We ran RPBE on a monoclinic HfO2(010) slab (5.2 Å thick layer) (remark: doubtful: it includes the strain energy of another functional's geometry) and found that its surface energy is 2.34 J/m2.
When CaMgF4 in P4/mmm is calculated with PBE, the mean electronic relative permittivity is 2.208, the long-wavelength refractive index (mean over directions) is 1.486 and the birefringence (extraordinary less ordinary index) is 0.007.
When GaBAs2 in R3m is calculated with PBE, the theoretical band gap is 0.15 eV.
When B substituting for Si (B_Si) (site 5 of 6) in ordered Si0.5Ge0.5 in P3m1 (16.7% B doping) is calculated with PBEsol, the lattice constant a is 3.844 Å, the lattice constant c is 18.84 Å, the mean distance from the doped site to its 4 nearest neighbours is 2.197 Å and the change in volume per atom is -6.336 %.
When Al substituting for Zn (next to 4 S) in CdZn3S2Se2 in P3m1 (8.33% Al) is calculated with PBE, the theoretical widest gap near the Fermi level is 0.542 eV and the theoretical gap between filled and empty levels is 0.000 eV.
We ran WC on a thin film exposing the (0001) face of LaCl3 (ca. 9 Å thick, outermost chlorine exchanged for iodine) and found that its theoretical smallest direct gap is 2.229 eV.
We ran PBEsol on the (001) surface of PdAs2 in Pa-3 (9.0 Å film) and found that its density of states within about 0.2 eV of the Fermi level is 0.462 states/eV per atom.
We ran PET-OMAD-S (machine-learned potential) on an InGaSTe(100) slab in Pmn2_1 (4.1 Å thick layer) and found that its surface energy is 0.18 J/m2.
When fct FePt is calculated with PBEsol, the lattice constant a is 2.686 Å, the lattice constant c is 3.717 Å, the density is 15.54 g/cm³, the mean distance to the nearest neighbour is 2.657 Å and the shortest distance between two atoms is 2.657 Å. Experimentally, it has a = 2.722, c = 3.7 Å. Experimentally, FePt (tetraferroplatinum, tetragonal, P4/mmm) has a density of 15.16 g/cm³.
When ordered Sn0.125Si0.375Ge0.5 in P3m1 is calculated with PBE, the lattice constant a is 4.057 Å and the lattice constant c is 26.80 Å.
When MgZn2SeTe2 in Imm2 is calculated with HSE06@PBE, the theoretical band gap is 2.08 eV.
When baddeleyite-type TiO2 is calculated with rev-vdW-DF2, the theoretical smallest direct gap is 2.292 eV. As measured, TiO2 (anatase, I41/amd) has a smallest direct gap of 3.5 eV.
We ran PBEsol on tetragonal Fe2B and found that its net moment is 1.12 μB/atom. Experimentally, it has a saturation moment per atom of 1.27 μB (0 K, absolute saturation).
When Mn substituting for Ti (Mn_Ti) (site 1 of 3) in WTi3Si4 in Pmm2 (1 of 12 replaced) is calculated with PBEsol, the density of states within about 0.4 eV of the Fermi level is 0.570 states/eV per atom.
We ran PBEsol on In2AlGaO6 in R3 (remark: doubtful) and found that its hole mass (harmonic mean over directions) is 1.855 m_e.
When Pb substituting for Li in Na2Li2Ba3SrH12 in P-4m2 (1 in 4) is calculated with r2SCAN (remark: doubtful: it includes the strain energy of another functional's geometry), the substitution energy is 4.55 eV.
When a SiO2(010) slab in Cc (4.4 Å thick layer) is calculated with PBE0@PBE, the ionization energy is 10.04 eV. Experiment gives SiO2 (amorphous) an ionisation energy of 9.4 eV.
We ran revPBE on CsSnI2Br perovskite in P4/mmm (remark: doubtful: it includes the strain energy of another functional's geometry) and found that its energy of formation is -1.07 eV/atom.
We ran PBEsol on LiSbO3 in R-3 and found that its energy of formation is -1.72 eV/atom.
We ran PBEsol on ScTiBiAlO6 in R3 and found that its density of states within about 0.4 eV of the Fermi level is 0.287 states/eV per atom, its spin polarisation near the Fermi level is 19.18 % and its largest spin moment on one atom is 0.134 μB.
When Ag2CuSn in Pmm2 is calculated with MACE-MPA-0 (machine-learned potential), the bulk modulus is 74 GPa.
We ran rVV10 on a 2D slab of α-HfNBr (number of layers: 3) and found that its ionization energy is 6.17 eV.
When a trirutile MgTa2O6(001) slab (4.6 Å thick layer) is calculated with PBEsol, the electron affinity is 5.77 eV.
We ran PBE on a thin film exposing the (111) face of Ni3Fe (around 10 Å in thickness) and found that its net moment is 1.23 μB/atom.